Simulation summary

Rh4Ni [Immm] by HSE06 => frequency of the lowest Γ-point optical mode (negative values denote imaginary frequencies) 114.0 cm⁻¹
Sc2N [P-3m1] by r2SCAN => electronic DOS in a window of about ±0.2 eV centered on the Fermi energy 0.896 states/eV per atom, ⟨v_F⟩ 2.488 10⁵ m/s
TiFeCoIn [F-43m] by vdW-DF2 => E_f -0.09 eV per atom
Ir4Sb4TeSe3 [R3] by PBEsol => cell volume per atom 20.3 Å^3/atom
HfV2C3 [P-3m1] by PBEsol => C33 555.9 GPa, C44 235.4 GPa, direction-averaged Drude plasma frequency 3.834 eV, ω_p (basal plane) 3.915 eV, ω_p ∥ c 3.668 eV, (ρλ)_avg over directions 14.54 10⁻¹⁶ Ω m²
CsLiSnCl6 [P312] by OFR2 => electron effective mass 1.13 m_e
BaIn2Ga2 [I4/mmm] by PET-OMat-S (machine-learned potential) => arithmetic mean of the Voigt and Reuss shear moduli 20.64 GPa, Hill-averaged Young's modulus 52.77 GPa, C11 59.42 GPa, C12 28.95 GPa, C13 28.98 GPa, C33 64.53 GPa
ordered Bi2S2.5Te0.5 [C2/m] by HSE06 => calculated E_g 0.99 eV
Mo3Si2 [P4/mbm], on the lattice of Nb3Si2 by PBEsol (remark: doubtful: the average over energy may be far from the value at the Fermi level itself, and can even change the other way) => electronic DOS in a window of about ±0.2 eV centered on the Fermi energy 0.713 states/eV per atom
Al4N3P [P3m1], at 6 GPa by PBEsol => cell volume per atom 12.0 Å^3/atom
tetragonal strontium hafnate, under biaxial strain of +4.5% in the (100) plane by HSE06 => calculated lowest direct bandgap 5.098 eV; vs experimental value: SrHfO3 (Pnma): band gap = 6.1 eV (film, spectroscopic ellipsometry)
CsRb2K3TeS2Se3 [P1] by r2SCAN => hole effective mass (harmonic mean over directions) 2.511 m_e, highest zone-center phonon frequency of the computed cell 363.3 cm⁻¹, mixing energy relative to Rb3K3TeS2Se3 and Cs3K3TeS2Se3 in the R3 structure 1.757 meV/atom